Formula & Space group & System & Method & Remark & Result & experiment \\
\hline
Li$_2$ClF & P4/mmm & - & GW (G₀W₀@PBE) & - & calculated energy band gap 9.8 eV & - \\
Hg5STe4 & Imm2 & (100) surface, 4.5 Å film & PBE+D3 & - & electron affinity 3.4 eV & - \\
Ga5AlSb4As2 & C2 & - & MACE-MPA-0+D3(BJ) (machine-learned potential) & - & E$_f$ -0.2 eV per atom & - \\
BaPbAlTaO$_6$ & F$\bar{4}$3m & - & DFT (PBEsol) & - & E$_f$ -2.7 eV per atom & - \\
CdHgPI & Pmm2 & - & DFT (PBEsol) & - & G$_{VRH}$ 12.42 GPa; Young's modulus (Voigt–Reuss–Hill average) 33.42 GPa; isotropic Poisson ratio (VRH) 0.345 & - \\
TlBiSeTe & R3m & (11$\bar{2}$0) slab, 6.5 Å film & DFT (PBEsol) & - & calculated smallest valence-to-conduction band gap at the same k-point 0.409 eV & - \\
mercury telluride (HgTe) & - & thin film exposing the (110) face, about 7 Å thick & r2SCAN meta-GGA & - & calculated energy band gap 0.9 eV & - \\
Sn$_4$S$_5$Se$_3$ & P1 & substitutional P on the S site (site 5 of 5), 1 in 10 & PBE+D3(BJ) & - & substitution energy E$_{sub}$ 2.1 eV & - \\
W$_3$Te$_2$Se$_4$ & - & 2D slab & DFT (PBE) & - & in-plane ⟨Y$_{2D}$⟩ 104.3 N/m & - \\
SSb$_2$SeTe & R3m & two-dimensional crystal, 1 layer & r²SCAN+D4 & doubtful: it includes the strain energy of another functional's geometry & E$_f$ -0.1 eV per atom & - \\
magnesium zinc oxide (MgZnO$_2$) & P3m1 & (11$\bar{2}$0) slab, 9.9 Å film & DFT (PBE) & - & ionisation energy 5.8 eV & - \\
BiSbTe3 & P2/m & - & r²SCAN+rVV10 & - & calculated energy band gap 0.2 eV & - \\
sodium palladium carbide (Na$_2$PdC$_2$) & P$\bar{3}$m1 & substitutional B on the C site, under -1.2% of biaxial strain in the (0001) plane (on the ordered crystal's own axes), 8.33% B & BLYP & - & calculated widest gap in the density of states around E$_F$ 0.539 eV; calculated energy of the lowest unoccupied state relative to the highest occupied state 0.000 eV & undoped Na2PdC2 (P-3m1): smallest direct gap = 2.09 eV (powder, diffuse reflectance) \\
Cd$_3$Zn$_3$Se$_2$Te$_4$ & P3m1 & neutral Te vacancy defect (site 3 of 4), 36-atom cell, from the pure elements & r2SCAN meta-GGA & doubtful: it includes the strain energy of another functional's geometry & E$_f$ 3.3 eV & - \\
NbSn3S8 & P-3m1 & sheet, 2 layers & PBE+D3(BJ) & doubtful: the cells may differ in a second way, such as a distortion that only some of them made, so their differences needn't come from the stated change & WF 5.7 eV & - \\
zinc oxide (ZnO) & F$\bar{4}$3m & - & DFT (PBE) & - & polycrystalline longitudinal sound velocity 5.803 km s⁻¹; polycrystalline transverse sound velocity 2.725 km s⁻¹; Debye temperature (elastic) 395.4 K & ZnO (P63mc): longitudinal speed of sound = 5.96 km/s (Voigt-Reuss-Hill average of measured elastic constants), transverse speed of sound = 2.86 km/s (298 K), Debye temperature = 415 K \\
GaAlSbAs & Pm & - & DFT-LDA & doubtful: it includes the strain energy of another functional's geometry & E$_{mix}$ (ref. GaAlSb$_2$ and GaAlAs$_2$, both R3m) 32.88 meV atom⁻¹ & - \\
lutetium vanadium selenide (LuVSe$_4$) & I4$_1$/amd & - & DFT (PBEsol) & - & calculated energy band gap 0.2 eV & - \\
Al4TeSeO2 & - & sheet & PBEsol+D3(BJ) & - & calculated energy band gap 0.0 eV & - \\
Fe3Sn & - & (0001) film, about 8 Å thick, with Si for the outermost Sn & DFT (PBEsol) & - & WF 4.7 eV & - \\
Y2Ni2SiTe & R3m & (11-20) surface, 8.6 Å film & DFT-LDA & - & ionisation energy 3.5 eV & - \\
gallium aluminum nitride (GaAl$_2$N$_3$) & Cm & substitutional Si on the Ga site (site 2 of 2), 1 in 6 & DFT (PBE) & - & calculated widest gap in the density of states around E$_F$ 3.136 eV; calculated energy of the lowest unoccupied state relative to the highest occupied state 0.000 eV & GaAl2N3 (alloy, P63mc): band gap = 4.87 eV (film, optical transmittance and reflectance) \\
tungsten molybdenum sulfide (WMoS$_4$) & Pmmn & 2D slab, 1 layer & PBE+D3(BJ) & - & calculated smallest valence-to-conduction band gap at the same k-point 1.782 eV & bulk Mo0.5W0.5S2 (alloy, 2H, P63/mmc): smallest direct gap = 1.94 eV (80 K, reflectance spectroscopy) \\
strontium calcium fluoride (Sr$_2$CaF$_6$) & P$\bar{3}$m1 & (11$\bar{2}$0) slab, 3.9 Å film & HSE06@PBE & - & calculated smallest valence-to-conduction band gap at the same k-point 7.899 eV & - \\